DFT results

Be3ZnO3Se (Pm, no. 6), +0.75% uniaxial strain parallel to [100] | GGA-PBEsol (remark: doubtful: the gap is so narrow that the bands may be inverted) | hole mass (harmonic mean over directions): 0.411 m_e
Gd2Si2O7 (C2/m) | PBE+U | largest spin moment on one atom: 6.840 μB
hexagonal Li3P, biaxially strained by +0.5% in the (11-20) plane | GGA-PBE | volume: 14.9 Å³ per atom [measured: unstrained Li3P (P63/mmc): volume 14.63 Å³/atom (167 K, diffraction)]
TaTiO4 (P21/c) | vdW-DF-cx (remark: doubtful: it includes the strain energy of another functional's geometry) | formation energy: -3.04 eV per atom
TiMo2ReSe8 (titanium molybdenum rhenium selenide) (P-6m2, no. 187) | rev-vdW-DF2 | density: 7.045 g/cm³ | mean distance to the nearest neighbour: 2.542 Å | lattice constant a: 3.359 Å | lattice constant c: 25.51 Å | mean distance from the Se site to its 3 nearest neighbours: 2.543 Å
LaAu3SiAl (P2/m), -4.5% uniaxial strain along [100], other dimensions held | GGA-PBEsol | density of states within about 0.2 eV of the Fermi level: 0.341 states/eV per atom | energy relative to the unstrained cell: 25.17 meV/atom | uniaxial stress, positive in tension: -10.03 GPa
DyCo2As2 (dysprosium cobalt arsenide) (P3221, no. 154) | GGA-PBE | volume: 17.3 Å³ per atom
ScYO3 (scandium yttrium oxide) (R3c, no. 161) | DFT-LDA | mean electron effective mass: 1.10 electron masses
SnNbMoSe6 (tin niobium molybdenum selenide) (P3m1, no. 156) | DFT-LDA (remark: doubtful: it includes the strain energy of another functional's geometry) | formation energy: -0.47 eV per atom
rutile-type CaBr2, +2% uniaxial strain parallel to [110] | GGA-PBEsol | hole mass (harmonic mean over directions): 1.670 m_e | energy relative to the unstrained cell: 1.743 meV/atom | uniaxial stress, positive in tension: 0.890 GPa
Ga5PAs2Sb2 (Cm, no. 8) | mBJ | calculated smallest direct gap: 0.780 eV
Rb4ZnHgCl8 (rubidium zinc mercury chloride) (Pm, no. 6) | r²SCAN+rVV10 (remark: doubtful) | hole mass (harmonic mean over directions): 1.357 m_e
Fe3NiB2 (Cmcm), -1% biaxial strain in the (001) plane | GGA-PBEsol | volume: 8.5 Å³ per atom
Nb2CSi (R-3m) | r2SCAN meta-GGA | lattice constant a: 3.206 Å | lattice constant c: 19.13 Å | density: 6.610 g/cm³ | mean distance to the nearest neighbour: 2.327 Å
PbSiGe2 (R3m, no. 160) | DFT-LDA | density of states within about 0.2 eV of the Fermi level: 0.087 states/eV per atom | shear modulus (Hill average): 37.44 GPa | Young's modulus (Hill average): 93.21 GPa | elastic constant C11: 113.9 GPa | elastic constant C12: 37.37 GPa | elastic constant C13: 30.06 GPa
YAl3N4 (Pm-3m) | PET-OMAD-S (machine-learned potential) | volume: 10.3 Å³ per atom